Crystal & Space group & System & experiment & Theory & Remark & Result \\
\hline
BiSb$_3$Se$_2$Te$_4$ & - & 2D sheet, biaxially strained in plane by -0.5% & - & DFT (PBE) & - & VBM depth below vacuum 5.1 eV \\
Cd3ZnS3Se & Imm2 & - & - & DFT (LDA) & doubtful: it includes the strain energy of another functional's geometry & ΔE vs. R3m order 1.535 meV per atom \\
Cs2PtC2 & P-3m1 & - & - & GW (G0W0 from LDA) & - & calculated band gap 1.9 eV \\
Li$_5$Co$_2$Mn$_5$O$_{12}$ & C2 & - & - & DFT (r2SCAN) & - & largest single-site spin moment (m$_{max}$) 4.320 Bohr magnetons \\
TbIrCoSi$_2$ & P4/nmm & - & - & DFT (PBE) & - & lattice parameter a 4.090 Å; c 9.598 Å \\
Dy$_{18}$MnFe$_2$Bi$_6$ & Amm2 & - & - & DFT (PBE) & - & lattice parameter a 4.217 Å; cell parameter along the b axis 43.33 Å; c 8.333 Å \\
ordered In$_{0.5}$Ga$_{0.5}$N & P3m1 & (0001) biaxial strain, ε = +2.4% & In0.5Ga0.5N (alloy, wurtzite, P63mc): band gap 1.75 eV (film, 295 K, optical absorption) & HSE06@PBE & - & calculated band gap 1.2 eV \\
V2TaNbO8 & C2/m & -3% uniaxial strain along [100] & - & DFT (PBE) & - & magnetic moment 0.3 μB/atom \\
ordered Cd$_{0.25}$Zn$_{0.75}$S & P-43m & in the CdZn$_3$Se$_4$ lattice & Cd0.25Zn0.75S (alloy, P63mc): band gap 3.2 eV (film, optical absorption) & PBE+D3 & - & calculated direct gap E$_g$,dir 1.275 eV \\
Na$_2$PtC$_2$ & P-3m1 & - & - & PW91 & - & calculated band gap 0.3 eV \\
Mo$_{2}$TiWTe$_{8}$ & Pm, no. 6 & - & - & rev-vdW-DF2 & - & electronic density of states near the Fermi level (within about 0.4 eV) 0.506 states/eV per atom \\
ScMn6Sn6 & P6/mmm & spins ferromagnetic & - & DFT (PBEsol) & - & E$_f$ -0.2 eV per atom \\
YGaN$_2$ & R-3m & - & - & TPSS & - & volume per atom 12 Å³/atom \\
Nb2O5 & I4/mmm & - & Nb2O5 (H, P2/m): highest zone-centre phonon 995 cm⁻¹ (298 K) & DFT (PBEsol) & without LO-TO splitting & highest Γ-point phonon frequency 1002 cm⁻¹ \\
SrZrNi$_2$Sb$_2$ & R3m & - & - & DFT (PBE) & doubtful & c 24.26 Å \\
3R-WS2 & R3m & at 0.5 GPa & - & GFN1-xTB (tight binding) & - & lowest optical phonon frequency at Γ (imaginary shown as negative) 311.0 cm⁻¹ \\